Computed values

[r2SCAN] Al7Sr2Si (P-4m2): interband part of Im ε(ω) at a photon energy of 3 eV = 21, interband part of Im ε(ω) at a photon energy of 5 eV = 3.8
[r2SCAN] Co5MnSc6 (Immm): electronic density of states at the Fermi level N(E_F) = 0.37 per eV per atom
[r2SCAN+rVV10] C6H12N2O3 (P-1): atomic volume = 8 A^3/atom [measured: volume = 8.55 Å³/atom (diffraction)]
[r2SCAN] Cu5PtY6 (Cmmm): ΔE_f = -0.4 eV per atom